DFT results

When tetragonal InMg2Y3 (P4/mmm, No. 123) is calculated with PBEsol, the bulk modulus B0 is 51 GPa.
We ran r2SCAN on Ti2CuAl5 (Cmmm) and found that its crystallographic density Dx is 4.099 g/cm^3, its mean NN distance is 2.697 Å, its unit-cell parameter a is 7.673 Å, its b-axis lattice constant is 7.927 Å, its unit-cell edge length c is 3.918 Å and its mean Cu-site bond distance (CN = 12) is 2.755 Å.
We ran PBEsol on orthorhombic GeTa5 (Cmmm, No. 65) and found that its density of states within about 0.2 eV of the Fermi energy is 0.735 states/eV per atom.
We ran AM05 on rhombohedral Ni5Pd (R32, No. 155) (remark: doubtful: it includes the strain energy of another functional's geometry) and found that its formation enthalpy is 0.07 eV per atom.
We ran PBEsol on rhombohedral HgMg2Se4Zn (R3m, No. 160) and found that its electron effective mass is 0.08 m_0.
We ran r2SCAN on monoclinic AsBiLu2O8 (C2, No. 5) (-1.2% biaxial strain in the (001) plane) and found that its V/N is 11.9 Å³/atom.
We ran EAM (force field) on cubic Na (Im-3m, No. 229) (-2.25% biaxial strain in the (111) plane, other dimensions held) and found that its strain energy is 2.359 meV atom⁻¹ and its direction-averaged in-plane stress σip (positive for tension) is -0.446 GPa.
When V4Mo2N3 (C2) is calculated with HSE06, the θD from elastic constants is 669.8 K.
When rhombohedral Ga3Mg2Ru (R-3m, No. 166) (-2% biaxial strain in the (0001) plane) is calculated with HSE06 (remark: without LO-TO splitting), the top zone-centre optical mode is 333 cm⁻¹.
We ran LDA on MgSnTe2 (R-3m) (at 1 GPa) and found that its density of states within about 0.2 eV of the Fermi energy is 0.043 states/eV per atom.
When K2YBiS4 (P2/m) is calculated with PET-OMat-S (machine-learned potential), the formation enthalpy is -1.36 eV per atom.
We ran HSE06 on monoclinic C4Cs2KPt2Rb (Cm, No. 8) and found that its average nearest-neighbor distance around Rb (CN = 9) is 3.497 Å and its average nearest-neighbor distance around K (CN = 9) is 3.461 Å.
As measured, unstrained Si2Y (phase not stated) has a band gap of 0 eV (metallic, no gap). We ran HSE06 on tetragonal Si2Y (-3% uniaxial strain along [100]) and found that its computed band gap is 0.00 eV.
When monoclinic Bi6La2LuY3 (C2/m, No. 12) is calculated with PBEsol, the computed band gap is 0.00 eV.
We ran r2SCAN on MoIrGeSi (Cmmm) and found that its formation enthalpy is -0.16 eV per atom.
We ran HSE12 on LaSc3S4 (Pm-3m) (+1.5% biaxial strain in the (001) plane) and found that its lowest ω_opt(Γ) (< 0 if imaginary) is 89.38 cm⁻¹.
When hexagonal Ag2Al3Sr (P6/mmm, No. 191) is calculated with PET-OMAD-S (machine-learned potential), the V/N is 19.7 Å³/atom.
When PdAu4Sn (C2/m) is calculated with BEEF-vdW, the density of states within about 0.2 eV of the Fermi energy is 0.354 states/eV per atom.
Experiment gives unstrained Mg2O4Si (forsterite, Pnma) a band gap of 8.4 eV (single crystal). We ran MVS on trigonal Mg2O4Si (P-3m1, No. 164) (+2.4% uniaxial strain along [1-100], other dimensions held) and found that its computed smallest direct gap is 5.845 eV.
When rhombohedral Cu2LaO6Y (R32, No. 155) is calculated with r2SCAN, the V/N is 11.1 Å³/atom.
We ran r2SCAN on Pd2CuIn (P4/mmm) and found that its V/N is 15.3 Å³/atom.
When LaNiAl3 (I-4m2) (on the lattice of LaNiGa3) is calculated with r2SCAN, the mean NN distance is 2.642 Å and the average Al-site bond length (first coordination sphere) is 2.501 Å.
Measurements on Ag4EuSb2 (R-3m) find a volume of 22.72 Å³/atom (295 K, diffraction). When rhombohedral Ag4EuSb2 (R-3m, No. 166) is calculated with r2SCAN, the V/N is 22.8 Å³/atom.
When trigonal AgF6GaSn (P3, No. 143) (+1.5% biaxial strain in the (0001) plane) is calculated with PBEsol, the lowest ω_opt(Γ) (< 0 if imaginary) is 68.18 cm⁻¹, the one-third of the trace of the high-frequency dielectric tensor is 3.187, the n_avg (long-wavelength limit, mean over directions) is 1.785 and the optical anisotropy Δn (ne − no) is -0.103.